cubic magnesium dioxide was studied in hybrid DFT (HSE06), where its theoretical VBM–CBM gap equals 6.5 eV. As measured, MgO2 (Pa-3) has an optical gap of 4.41 eV (nanostructure, UV-Vis absorption).

Within HISS, NbGe (P2₁3, No. 198) is found to have a theoretical VBM–CBM gap of 0.0 eV.

Au₄Pd₃Y (I4/mmm, No. 139) was studied in hybrid DFT (HSE06), where its theoretical VBM–CBM gap equals 0.0 eV.

In₂Ba₃O₅Te (P4/mmm, No. 123) was studied in revTPSS, where its theoretical VBM–CBM gap equals 0.0 eV.

Mg₂SrAs₂(112̄0) (P3̄m1, No. 164) (17.6 Å film) was studied in HISS, where its theoretical VBM–CBM gap equals 2.3 eV.

Within DFT-PBEsol, TaCu₂LiSe₂S₂ (P2, No. 3) is found to have a theoretical VBM–CBM gap of 1.7 eV.

Within hybrid DFT (HSE06), ZnTlCl₃(001) (C2/m, No. 12) (14.6 Å film) (remark: doubtful: the cell may not be fully relaxed) is found to have a theoretical VBM–CBM gap of 5.3 eV.

Ga₃Pd (Cmcm, No. 63) was studied in hybrid DFT (HSE06), where its theoretical VBM–CBM gap equals 0.0 eV.

Al₂InP₂Sb(100) (I4̄m2, No. 119) (4.1 Å film) was studied in sX-LDA, where its theoretical VBM–CBM gap equals 1.7 eV.

Within hybrid DFT (HSE06), Rh₄Mo(110) (I4/m, No. 87) (12.8 Å film) is found to have a theoretical VBM–CBM gap of 0.0 eV.

The (11-20) surface of Sr2AgO2Br (R-3m) (4.0 Å film) was studied in DFT-PBEsol, where its theoretical VBM–CBM gap equals 2.3 eV.

Within SG4, Ag₃Pt₂Sc₃(101̄0) (P6̄2m, No. 189) (12.5 Å film) is found to have a theoretical VBM–CBM gap of 0.0 eV.

Within DFT (r2SCAN), the (0001) surface of CsNa2Bi (P-3m1) (11.4 Å film) is found to have a theoretical VBM–CBM gap of 0.3 eV.

La₂Sb(001) (Pnma, No. 62) (5.2 Å film) was studied in HSE12, where its theoretical VBM–CBM gap equals 0.0 eV. In the lab, bulk La2Sb (I4/mmm) shows a band gap of 0 eV (a metal, no gap).

Ni₂Pd₂Ru₄Si₇Ge (Cm, No. 8) was studied in GAM, where its theoretical VBM–CBM gap equals 0.0 eV.

A 2D sheet of scandium oxyiodide (C2/m, No. 12) (1 layer) was studied in r²SCAN+D3(BJ), where its theoretical VBM–CBM gap equals 2.3 eV.